Computed values

formula  space group  system  method  volume [Å³ per atom]  measured
CdSnO3  C2/m  -  DFT (PBEsol)  13.8  -
Al2BIn3N6  P31m, No. 157  +1% [0001] uniaxial strain  DFT (PBE)  12.4  -
Hf2O8TaW  Cmmm, No. 65  under biaxial strain of -3% in the (001) plane  SevenNet-l3i5 (machine-learned potential)  12.2  -
Al2GaInO6  Cm, No. 8  -  SevenNet-0 (machine-learned potential)  11.3  -
Al2AsGaSb2  P3m1, No. 156  -  PET-OMAD-S (machine-learned potential)  26.8  -
zinc-blende GaN  F-43m  +1.5% uniaxial strain along [111]  DFT (PBEsol)  11.5  unstrained GaN (P63mc): volume 11.52 Å³/atom (diffraction)
NTi  -  under biaxial strain of +1% in the (001) plane  DFT-LDA  9.3  unstrained NTi (Fm-3m): volume 9.49 Å³/atom (diffraction)
10H-SZn  -  under biaxial strain of +1.6% in the (0001) plane  r2SCAN meta-GGA  20.0  unstrained SZn (10-layer polytype, P63mc): volume 19.76 Å³/atom (diffraction)
C2GeSi2Sn  Cm, No. 8  -3% [001] uniaxial strain  DFT (PBEsol)  14.9  -
A15 AuTa3  -  under biaxial strain of +0.75% in the (001) plane  PET-OMat-S (machine-learned potential)  18.1  unstrained AuTa3 (Pm-3n): volume 17.78 Å³/atom (diffraction)
alpha-OPb  -  -  rev-vdW-DF2  20.5  volume 19.64 Å³/atom (diffraction)
CHfN2Zr2  C2, No. 5  +3.6% [010] uniaxial strain  DFT (PBE)  12.5  -